VSnN2F2 (No. 6) / LDA+U / largest local magnetic moment (spin contribution): 1.058 μ_B
Ti3Co5B2 (P4/mbm) / DFT (PBE) / largest local magnetic moment (spin contribution): 0.000 μ_B
rock-salt VO (Fm-3m), on the lattice of VN / HSE06 hybrid DFT / largest local magnetic moment (spin contribution): 2.644 μ_B
FeNaO2 (No. 12), -1% (001) biaxial strain / PBE+U / largest local magnetic moment (spin contribution): 4.178 μ_B; vs experiment: unstrained FeNaO2 (β, Pna21): ordered moment = 4.2 μB (for Fe, 290 K)
AlCr4CuS8 (No. 216) / BLYP / largest local magnetic moment (spin contribution): 3.013 μ_B; vs experiment: ordered moment = 2.2 μB (for Cr, 2 K, powder neutron diffraction)
Mn9Ni3O16 (C2) / r2SCAN meta-GGA / largest local magnetic moment (spin contribution): 4.420 μ_B
cubic perovskite RbMnF3 (Pm-3m), on the lattice of RbVF3 / RPBE / largest local magnetic moment (spin contribution): 4.487 μ_B
WNi2Sr3O9 (No. 164) / r2SCAN meta-GGA / largest local magnetic moment (spin contribution): 1.180 μ_B
LiCoF4 (P21/c) / PBEsol+U (remark: not the ground state) / largest local magnetic moment (spin contribution): 3.303 μ_B; vs experiment: ordered moment = 3.62 μB (for Co, at 2 K, by neutron diffraction, on a powder)
CdFeO4 (No. 74), under an applied pressure of 9 GPa / DFT (PBEsol) / largest local magnetic moment (spin contribution): 1.630 μ_B
MnSbO3 (No. 15), AFM stacking of FM (100) layers / DFT (PBE) / largest local magnetic moment (spin contribution): 3.073 μ_B / energy relative to the FM-initialized state: 45.30 meV per Mn atom
CuRb2Cl4 (No. 64), -1% (001) biaxial strain / DFT (PBEsol) / largest local magnetic moment (spin contribution): 0.475 μ_B / ΔE vs. the undeformed cell: 0.863 meV/atom / direction-averaged in-plane stress σip (positive for tension): -0.435 GPa
MnCdTe2 (No. 8), -0.75% (001) biaxial strain / mBJ / largest local magnetic moment (spin contribution): 4.310 μ_B
IrSrBaO4 (No. 107) / LAK (remark: doubtful) / largest local magnetic moment (spin contribution): 0.642 μ_B
Cr2HfSi2 (Pbcm) / DFT (PBE) / largest local magnetic moment (spin contribution): 0.680 μ_B
Fe2MnSi (No. 225) / DFT (PBE) (remark: not the ground state) / largest local magnetic moment (spin contribution): 2.499 μ_B
TiZrMn2O6 (No. 146), -1.5% (0001) biaxial strain / DFT (PBE) / largest local magnetic moment (spin contribution): 4.649 μ_B
VSnS4 (P3m1), -0.75% biaxial strain in the (0001) plane / PBE+D3(BJ) / largest local magnetic moment (spin contribution): 1.089 μ_B / ΔE vs. the undeformed cell: 1.278 meV/atom / direction-averaged in-plane stress σip (positive for tension): -1.278 GPa
Mn7MgO12 (No. 148) / PBE+U / largest local magnetic moment (spin contribution): 4.000 μ_B
Pd7Mn3Ba2O14 (No. 12) / PBE+U / largest local magnetic moment (spin contribution): 4.520 μ_B
Ni5CuO8 (No. 166) / r2SCAN meta-GGA / largest local magnetic moment (spin contribution): 1.750 μ_B
TaFePb2O6 (No. 25) / HSE06 hybrid DFT (remark: not the ground state) / largest local magnetic moment (spin contribution): 4.024 μ_B; vs experiment: TaFePb2O6 (alloy, R3m): ordered moment = 3.08 μB (for Fe, 10 K, neutron powder diffraction)
Fe (No. 225) / DFT (PBEsol) (remark: doubtful) / largest local magnetic moment (spin contribution): 0.420 μ_B / structural energy difference ΔE relative to the bcc phase: 57.66 meV/atom; vs experiment: Fe (fcc, Fm-3m): ordered moment = 0.7 μB (for Fe, metastable fcc phase)
InMnCr4 (No. 186) / DFT (PBE) / largest local magnetic moment (spin contribution): 2.510 μ_B
CrPS4 (No. 12) / DFT-LDA / largest local magnetic moment (spin contribution): 3.026 μ_B; vs experiment: ordered moment = 2.8 μB (for Cr, 3 K, neutron powder diffraction)
Mn2PSbS6, 2D form / DFT (PBE) / largest local magnetic moment (spin contribution): 2.052 μ_B
GdLuO3 (No. 156), lattice fixed to that of LaGdO3 / LDA (VWN) / largest local magnetic moment (spin contribution): 6.887 μ_B
NiPO4 (P3121) / DFT (PBE) / largest local magnetic moment (spin contribution): 1.886 μ_B
MnMgTe2 (No. 31) / DFT-LDA (remark: not the ground state) / largest local magnetic moment (spin contribution): 4.161 μ_B
ZnMnSe2 (No. 8) / mBJ / largest local magnetic moment (spin contribution): 4.278 μ_B
Mn3Li3O4F4 (No. 12) / PBE+U / largest local magnetic moment (spin contribution): 3.930 μ_B
Ti2NiNaO6 (No. 21) / PBE+U / largest local magnetic moment (spin contribution): 2.130 μ_B